DFT results

compound & space group & system & experiment & functional & remark & result \\
\hline
orthorhombic Ca1 Ge1 Rh1 & Pnma & - & - & r²SCAN & - & net magnetization 0.0 Bohr magnetons per atom \\
NV⁻ in 3C-SiC with back Sn+Sn+Sn at (+0.8, +0.8, 0)% strain & - & - & - & VASP (PBE) & - & axial zero-field splitting (ZFS) constant D 1447 MHz; C-13 Fermi contact constant AFC at C1 55.2 MHz; anisotropic hyperfine constant b of ¹³C at C1 21.2 MHz \\
monoclinic Na1 O6 Ra3 Sb1 & C2/c & - & - & r²SCAN & - & net magnetization 0.0 Bohr magnetons per atom \\
TiN: the TiN(001) surface with 3 Al added and 1 N removed, structure 70831b & - & - & - & our DFT code (PBEsol) & - & energy change from the start -0.40 eV \\
Si: the Si(001) surface with 1 Hf, 1 N and 1 H added, and 1 Si removed, structure 02df02 & - & - & - & our DFT code (PBEsol) & - & energy change from the start -0.43 eV \\
orthorhombic LiInS2 & - & - & - & r²SCAN & - & net magnetization 0.0 Bohr magnetons per atom \\
Cl–Si(NH)–O–Si–CN surface dimer (ε = +2%) & - & - & - & Quantum ESPRESSO (PBE, equivalent core) & - & ΔBE(N 1s) -1.44 eV; Si 2p core-level shift of the right atom 1.53 eV \\
cubic Al1 Be1 Ir2 & Fm-3m & (210) surface & - & r²SCAN & - & specific surface energy 2.9 J m⁻² \\
rhombohedral Be2 Po1 Te1 & R3m & - & - & HSE & - & theoretical band gap 2.2 eV \\
InSb (Tl knock-on, strain −2.5%) & - & - & - & PBEsol Born-Oppenheimer dynamics with relativistic knock-on kinematics & - & e-beam energy at the onset of atomic displacement 415 keV \\
monoclinic Bi2 F3 N1 & C2 & (100) surface & - & r2SCAN+rVV10 & perhaps lowered by a distortion & specific surface energy 0.4 J m⁻² \\
monoclinic Cr2 O16 Pb5 V2 & C2 & - & - & r2SCAN+rVV10 & - & ΔHf -1.9 eV per atom \\
monoclinic O8 Sn3 Zr1 & P2 & - & - & GGA-PBEsol & - & ΔHf -2.1 eV per atom \\
TlCuIn2Se4 & R3m & - & - & r²SCAN & - & density 6.80 g cm⁻³; cohesive energy per atom 3.16 eV per atom \\
zinc-doped GaSb with a dopant concentration of 10^20.37 cm⁻³, annealed at 400 °C after growth at 700 °C, an anion share of 1 and a hydrogen partial pressure of 10^−1 bar & - & - & - & our DFT code (r2SCAN) & in holes, at the solubility limit & log₁₀ of the upper limit on doping in cm⁻³ 20.80 \\
half-Heusler NaZnAs & - & (111) surface & - & r2SCAN+rVV10 & may be polar & specific surface energy 0.5 J m⁻² \\
Pt3Ag/Ir(111) slab strained by +2% and held at 180 °C & - & - & - & our DFT code (PBE) & - & d-band centroid -2.49 eV; lowest ΔE for place exchange with the second layer 0.89 eV; atop CO C-O stretch 2055 cm-1; adsorbed CO coverage 0.47 ML \\
monoclinic H3 Na3 O2 & C2/m & - & - & r²SCAN & - & volume per atom 11 Å^3/atom \\
orthorhombic Be1 Hf1 & Cmcm & (010) surface & - & r²SCAN & - & WF 3.4 eV \\
WSe2, doped with 10^17.1 cm⁻³ Ta, grown at 1100 °C with anion share 0.3 & - & - & - & VASP (PBEsol with hybrid band edges) & an upper limit & log10 of the compensating charge concentration in cm⁻³ 12 \\
orthorhombic Br1 Sc1 Se1 & Pmmn & - & - & rev-vdW-DF2 & - & ΔHf -1.8 eV per atom \\
ZrN/1.8 nm HfO2/0.7 nm SiO2 (cap plane: 1 Zr, O-plane vacancies: 3, contact-plane vacancies: 4, 2nd plane: 2 O) & - & - & - & our DFT code (LDA) & - & gate voltage at threshold 0.0445 V; gate effective work function 4.25 eV; work per unit area to separate the interface into two free surfaces 7.47 J m⁻² \\
Pb3HgF8 & Pm-3m & element: F, temperature: 800, vacancies: 0 & - & PET-MAD, by classical dynamics & - & log10 of the F tracer diffusivity (or its upper bound) at 800 K in the defect-free crystal from universal MLIP molecular dynamics -4.87 cm²/s; decimal logarithm of the perfect-crystal fluorine-ion conductivity at 800 K (universal-potential molecular dynamics, estimate or upper limit) 0.31 S/cm; activation energy of fluorine self-diffusion in the pristine crystal from universal-potential molecular dynamics 0.31 eV \\
tetragonal O5 P1 V1 & P4/nmm & - & - & r²SCAN & - & theoretical band gap 1.8 eV \\
tetragonal Mg1 O4 Se1 & I4_1/a & - & - & r²SCAN & - & net magnetization 0.0 Bohr magnetons per atom \\
Sr3Be4N4Te & P4/nbm & - & - & r²SCAN & - & density 4.41 g cm⁻³; energy relative to competing phases 28 meV/atom; cohesive energy per atom 4.83 eV per atom \\
TiS2 & P63mc & - & - & r2SCAN+D4 & - & net magnetization 0.0 Bohr magnetons per atom \\
Na2(NO3)I & P2/c & - & - & r²SCAN & - & self-trapped hole (STH) binding energy 0.68 eV; position of the hole polaron level relative to the valence band edge 1.96 eV \\
cubic Ge1 Pt1 Th1 & F-43m & - & - & HSE & - & theoretical band gap 0.9 eV \\
trigonal Ga1 Li3 O3 & P-31m & - & - & HSE & - & theoretical smallest direct band-gap energy Eg,dir 5.28 eV \\
orthorhombic Ge5 Ti6 & Ibam & - & formation enthalpy -772 kJ/mol (give or take 0.052, by the third law with an estimated entropy, at 298 K, by Knudsen effusion mass spectrometry) & r²SCAN & - & ΔHf -0.7 eV per atom \\
orthorhombic Al1 Ge1 Zr2 & Amm2 & He interstitial (He_i) & - & r²SCAN & - & He binding energy (one added atom) -2.64 eV; partial atomic volume of a single added He atom 5.0 Å3; ΔM_tot of the cell on adding one He atom 0.00 Bohr magnetons \\